Simulation summary

- WMoS4 (P-6m2), at 6 GPa: PBE+D3(BJ) (remark: without LO-TO splitting) ω_max(Γ) 481 cm⁻¹
- marcasite-type NiSb₂, +1.6% (010) biaxial strain: rev-vdW-DF2 (remark: without LO-TO splitting) ω_max(Γ) 225 cm⁻¹
- HgZnSe₂ (R3m), -1% (0001) biaxial strain: PBEsol (remark: without LO-TO splitting) ω_max(Γ) 212 cm⁻¹
- Ir₂NiCu (I4/mmm): MACE-MPA-0 (machine-learned potential) (remark: without LO-TO splitting) ω_max(Γ) 226 cm⁻¹
- ZrSnS₄ (P2/m): LDA (remark: without LO-TO splitting) ω_max(Γ) 335 cm⁻¹
- AuNiZn2 (Fm-3m): MACE-MPA-0 (machine-learned potential) (remark: without LO-TO splitting) ω_max(Γ) 166 cm⁻¹
- AuInSeTe (R3m): SevenNet-0 (machine-learned potential) (remark: without LO-TO splitting) ω_max(Γ) 186 cm⁻¹
- LiPtGa₂ (Fm3̄m): SevenNet-l3i5 (machine-learned potential) (remark: without LO-TO splitting) ω_max(Γ) 317 cm⁻¹
- MgRh2Al (Fm-3m): r²SCAN (remark: without LO-TO splitting) ω_max(Γ) 346 cm⁻¹
- GeSi₉ (I4̄m2): GFN1-xTB (tight binding) (remark: without LO-TO splitting) ω_max(Γ) 440 cm⁻¹
- LuGaO₃ (P6₃/mmc), -3.6% [11̄00] uniaxial strain, lateral dimensions fixed: MACE-MPA-0+D3(BJ) (machine-learned potential) (remark: without LO-TO splitting) ω_max(Γ) 705 cm⁻¹
- B2 ThP: PBEsol (remark: without LO-TO splitting) ω_max(Γ) 209 cm⁻¹
- CuAlSn₂O₆ (Pmm2): MACE-MPA-0 (machine-learned potential) (remark: without LO-TO splitting) ω_max(Γ) 688 cm⁻¹
- CV2 (P-3m1), +1.5% biaxial strain in the (0001) plane: r²SCAN (remark: without LO-TO splitting) ω_max(Γ) 663 cm⁻¹
- InTaSe4 (Cmmm): MACE-MPA-0 (machine-learned potential) (remark: without LO-TO splitting) ω_max(Γ) 213 cm⁻¹
- In₃GaN₃As (P3m1), +2% (112̄0) biaxial strain: r²SCAN (remark: without LO-TO splitting) ω_max(Γ) 542 cm⁻¹
- Si₃GeSn₂ (I4̄m2), pressurized to 1 GPa: PBEsol (remark: without LO-TO splitting) ω_max(Γ) 372 cm⁻¹
- Zn6SSe5 (P3m1): PET-OMat-S (machine-learned potential) (remark: without LO-TO splitting) ω_max(Γ) 302 cm⁻¹
- Li6SbBi (R-3m): PBE (remark: without LO-TO splitting) ω_max(Γ) 418 cm⁻¹
- Co₃PtSi₄ (R3): GFN1-xTB (tight binding) (remark: without LO-TO splitting) ω_max(Γ) 391 cm⁻¹
- NiAgCu₂ (P3̄m1): EAM (force field) (remark: without LO-TO splitting) ω_max(Γ) 263 cm⁻¹
- Fe₂PtNi (P2/m): MACE-MPA-0 (machine-learned potential) (remark: without LO-TO splitting) ω_max(Γ) 248 cm⁻¹
- dhcp Al (P63/mmc), +3% biaxial strain in the (0001) plane, other dimensions held: PET-OMat-S (machine-learned potential) (remark: without LO-TO splitting) ω_max(Γ) 290 cm⁻¹
- cubic SrNbO₃: PET-OMAD-S (machine-learned potential) (remark: without LO-TO splitting) ω_max(Γ) 612 cm⁻¹
- SrHgPBr (Pmm2): MACE-MPA-0+D3(BJ) (machine-learned potential) (remark: without LO-TO splitting) ω_max(Γ) 315 cm⁻¹
- Li₂HfWO₆ (R3): SevenNet-0 (machine-learned potential) (remark: without LO-TO splitting) ω_max(Γ) 838 cm⁻¹
- CuAu-ordered InGaSb2 (P-4m2), +1.8% shear strain between [110] and [001]: PBE (remark: without LO-TO splitting) ω_max(Γ) 197 cm⁻¹
- B2 CuPd, +2% (001) biaxial strain: SevenNet-0 (machine-learned potential) (remark: without LO-TO splitting) ω_max(Γ) 194 cm⁻¹
- B2 HfOs, -1% (111) biaxial strain: PBE (remark: without LO-TO splitting) ω_max(Γ) 157 cm⁻¹
- HfS2, sheet: PET-OMAD-S (machine-learned potential) (remark: without LO-TO splitting) ω_max(Γ) 316 cm⁻¹
- Si₂GeSn (P4̄m2), uniaxially strained by -1% along [001]: LDA (remark: without LO-TO splitting) ω_max(Γ) 378 cm⁻¹
- SnO2 (C2221): PET-OMAD-S (machine-learned potential) (remark: without LO-TO splitting) ω_max(Γ) 915 cm⁻¹; vs expt.: SnO2 (P42/mnm): highest zone-centre phonon = 781 cm⁻¹ (Raman)